Within DFT-PBE, Mn substituting for Ti in TiNbCN in R3m (1 in 7) is found to have an a-axis length of 3.086 Å, a unit cell dimension c of 15.20 Å, a mean distance between the dopant and its 6 nearest neighbours of 2.183 Å and a per-atom volume change ΔV/V_0 of -0.445 %.

Within DFT (r2SCAN), ordered Ge0.5Si0.5O2 in #150 is found to have an a-axis length of 5.104 Å, a unit cell dimension c of 8.888 Å, a ρ of 2.728 g/cm^3, a mean NN distance of 1.659 Å and an average distance between Ge and its 4 nearest neighbours of 1.736 Å.

Within r2SCAN+D3(BJ), MoTe2 in P21/m is found to have an a-axis length of 6.328 Å, a lattice parameter b of 3.501 Å, a unit cell dimension c of 13.91 Å, a ρ of 7.580 g/cm^3, a mean NN distance of 2.733 Å and a β angle of the conventional unit cell of 92.95 °. Experiment gives it a = 6.328, b = 3.477 Å (1T' monoclinic, 300 K, monoclinic setting, neutron powder diffraction, on the paper's own axes) and a density of 7.67 g/cm³ (β, monoclinic).

GeC (germanium carbide) in #156 was studied in DFT (r2SCAN), where its a-axis length equals 3.226 Å and its unit cell dimension c equals 13.21 Å.

A S dopant on a N site (S_N) (site 3 of 4) in ordered ZnGe0.5Si0.5N2 in #7 (12.5% S) was studied in DFT-PBEsol, where its a-axis length equals 5.224 Å, its lattice parameter b equals 6.575 Å, its unit cell dimension c equals 5.478 Å, its mean distance between the dopant and its 4 nearest neighbours equals 2.312 Å and its per-atom volume change ΔV/V_0 equals 8.989 %.

MoSi6W2 in #21 was studied in DFT-PBEsol, where its a-axis length equals 4.580 Å, its lattice parameter b equals 7.941 Å and its unit cell dimension c equals 6.597 Å.

Within DFT-PBE, Zr substituting for Hf (site 2 of 2) in Hf2TiNbN4 in P2/m (1 in 8) is found to have an a-axis length of 5.412 Å, a lattice parameter b of 3.158 Å, a unit cell dimension c of 5.470 Å, a mean distance between the dopant and its 6 nearest neighbours of 2.240 Å and a per-atom volume change ΔV/V_0 of 0.232 %.

Within DFT-PBEsol, an Ag dopant on a Zn site (Ag_Zn) (site 1 of 4) in BeMgSe6Zn4 in #156 (1 in 12) is found to have an a-axis length of 3.957 Å, a unit cell dimension c of 19.65 Å, a mean distance between the dopant and its 4 nearest neighbours of 2.546 Å and a per-atom volume change ΔV/V_0 of 0.564 %.

Within DFT-PBEsol, alpha-quartz silica in #152 is found to have an a-axis length of 4.958 Å, a unit cell dimension c of 5.452 Å, a ρ of 2.579 g/cm^3, a mean NN distance of 1.621 Å and an average distance between Si and its 4 nearest neighbours of 1.623 Å. Experimentally, it has a = 4.91, c = 5.4 Å (α-quartz) and a density of 2.65 g/cm³ (β-quartz (low-temperature, trigonal), 298 K).

Within DFT-PBE, Ta substituting for Nb (site 1 of 2) in Hf2Nb4C5 in C2 (1 in 12) is found to have an a-axis length of 5.577 Å, a lattice parameter b of 9.564 Å, a unit cell dimension c of 5.568 Å, a mean distance between the dopant and its 5 nearest neighbours of 2.219 Å and a per-atom volume change ΔV/V_0 of -0.036 %.

Within DFT-PBEsol, In substituting for Ir in IrO2 in P42/mnm (1 in 8) is found to have an a-axis length of 4.523 Å, a unit cell dimension c of 3.189 Å, a mean distance between the dopant and its 6 nearest neighbours of 2.089 Å and a per-atom volume change ΔV/V_0 of 2.504 %.

Li3Te3Tl in #221 was studied in DFT-PBEsol, where its a-axis length equals 5.929 Å, its ρ equals 4.845 g/cm^3, its mean NN distance equals 2.964 Å and its average distance between Te and its 6 nearest neighbours equals 2.964 Å.

Within DFT-PBE, a Sc dopant on an Y site (Sc_Y) (site 2 of 2) in cubic yttrium oxide in #206 (1 in 16) is found to have an a-axis length of 10.61 Å, a mean distance between the dopant and its 6 nearest neighbours of 2.182 Å and a per-atom volume change ΔV/V_0 of -1.307 %.

Hf substituting for Ti in TiW in Cmmm (25% Hf) was studied in DFT (LDA), where its a-axis length equals 3.139 Å, its lattice parameter b equals 4.527 Å, its unit cell dimension c equals 4.449 Å, its mean distance between the dopant and its 8 nearest neighbours equals 2.738 Å and its per-atom volume change ΔV/V_0 equals 3.473 %.

CrN3Sr3 in #176 was studied in DFT (r2SCAN), where its a-axis length equals 7.789 Å, its unit cell dimension c equals 5.225 Å, its ρ equals 4.317 g/cm^3, its mean NN distance equals 2.131 Å and its minimum nearest-neighbour distance equals 1.728 Å. Measurements on it find a = 7.724, c = 5.249 Å (single crystal, single-crystal X-ray diffraction).

A free-standing 2D crystal of SnS2 (tin disulfide) was studied in DFT-PBEsol, where its a-axis length equals 3.644 Å, its mean NN distance equals 2.570 Å, its distance between the outermost atomic planes equals 2.950 Å and its average distance between S and its 3 nearest neighbours equals 2.570 Å.

LaAgO2 in R-3m was studied in DFT-PBE, where its a-axis length equals 3.841 Å, its unit cell dimension c equals 18.58 Å, its ρ equals 5.849 g/cm^3, its mean NN distance equals 2.157 Å and its minimum nearest-neighbour distance equals 2.059 Å.

InRbTe2 in #140 was studied in DFT (r2SCAN), where its a-axis length equals 8.963 Å, its unit cell dimension c equals 7.461 Å, its ρ equals 5.048 g/cm^3, its mean NN distance equals 3.060 Å and its minimum nearest-neighbour distance equals 2.837 Å.

Within DFT-PBE, a Cd dopant on a Sc site (Cd_Sc) (12-fold site) in As2BSc in #8 (1 in 9) is found to have an a-axis length of 15.55 Å, a lattice parameter b of 3.424 Å, a unit cell dimension c of 8.341 Å, a mean distance between the dopant and its 12 nearest neighbours of 3.084 Å and a per-atom volume change ΔV/V_0 of 1.559 %.

Within DFT-PBE, ordered Zr0.5Ti0.5WN in #38 is found to have an a-axis length of 3.050 Å, a lattice parameter b of 7.045 Å, a unit cell dimension c of 7.447 Å and a ρ of 11.10 g/cm^3.

Within DFT-PBE, hexagonal Ta5Si3 in P63/mcm is found to have an a-axis length of 7.520 Å and a unit cell dimension c of 5.271 Å. In the lab, it shows a = 7.474, c = 5.225 Å (hexagonal).

Within DFT (r2SCAN), wurtzite aluminum phosphide in #186 is found to have an a-axis length of 3.863 Å and a unit cell dimension c of 6.342 Å.

Within PBE+D3(BJ), a Cu dopant on a Mg site (Cu_Mg) (next to 6 Br) in ordered MgBr1.5I0.5 in #156 (1 in 8) is found to have an a-axis length of 3.873 Å, a unit cell dimension c of 12.76 Å, a mean distance between the dopant and its 6 nearest neighbours of 2.646 Å and a per-atom volume change ΔV/V_0 of -1.926 %.

A free-standing 2D crystal of As2Se3 (arsenic triselenide) was studied in DFT-PBE, where its a-axis length equals 3.774 Å, its lattice parameter b equals 9.721 Å and its distance between the outermost atomic planes equals 5.764 Å.

Within DFT-PBEsol, Co2FePt in #47 is found to have an a-axis length of 2.607 Å, a lattice parameter b of 3.521 Å, a unit cell dimension c of 5.190 Å, a ρ of 12.86 g/cm^3, a mean NN distance of 2.471 Å and a minimum nearest-neighbour distance of 2.396 Å.

A Ga dopant on a Si site (Ga_Si) (next to 2 Ge and 2 Si) in Ge7Si5 in #5 (20% Ga) was studied in DFT (r2SCAN), where its a-axis length equals 12.48 Å, its lattice parameter b equals 5.615 Å, its unit cell dimension c equals 7.889 Å, its mean distance between the dopant and its 4 nearest neighbours equals 2.421 Å and its per-atom volume change ΔV/V_0 equals 1.405 %.

A N dopant on an O site (N_O) in ferroelectric lithium tantalate (16.7% N) was studied in DFT-PBEsol, where its a-axis length equals 5.182 Å, its unit cell dimension c equals 13.90 Å, its mean distance between the dopant and its 4 nearest neighbours equals 2.148 Å and its per-atom volume change ΔV/V_0 equals 2.388 %.

Within DFT-PBEsol, Al3As2Sb in #119 is found to have an a-axis length of 4.133 Å, a unit cell dimension c of 17.52 Å, a ρ of 3.913 g/cm^3, a mean NN distance of 2.508 Å and an average distance between As and its 4 nearest neighbours of 2.486 Å.

PbSnO2 in P4/nmm (under +1.6% of biaxial strain in the (001) plane) was studied in rev-vdW-DF2, where its a-axis length equals 3.994 Å and its unit cell dimension c equals 9.827 Å.

ordered Sc0.75Al0.25N in #12 was studied in DFT (r2SCAN), where its a-axis length equals 10.31 Å, its lattice parameter b equals 3.113 Å, its unit cell dimension c equals 5.414 Å, its ρ equals 4.223 g/cm^3, its mean NN distance equals 2.166 Å and its β angle of the conventional unit cell equals 99.63 °.

Br2Cu3O4Sr2 in #139 was studied in DFT-PBEsol, where its a-axis length equals 5.446 Å and its unit cell dimension c equals 13.29 Å. Experiment gives it a = 5.489, c = 13.306 Å (diffraction).

Within DFT-PBE, a Sb dopant on a Cd site (Sb_Cd) in Cd2MgO6Zn3 in #5 (12.5% Sb) is found to have an a-axis length of 10.68 Å, a lattice parameter b of 4.801 Å, a unit cell dimension c of 6.806 Å, a mean distance between the dopant and its 4 nearest neighbours of 2.142 Å and a per-atom volume change ΔV/V_0 of 0.956 %.